We ran rev-vdW-DF2 on potassium iron oxide (KFeO$_{2}$) (Pbca) and found that its volume per atom is 15.3 Å³ per atom. As measured, KFeO2 (Pbca) has a volume of 15.55 Å³/atom (diffraction).
We ran BLYP on D023 ZrAl$_{3}$ and found that its volume per atom is 18.1 Å³ per atom. Measurements on it find a volume of 17.26 Å³/atom (diffraction).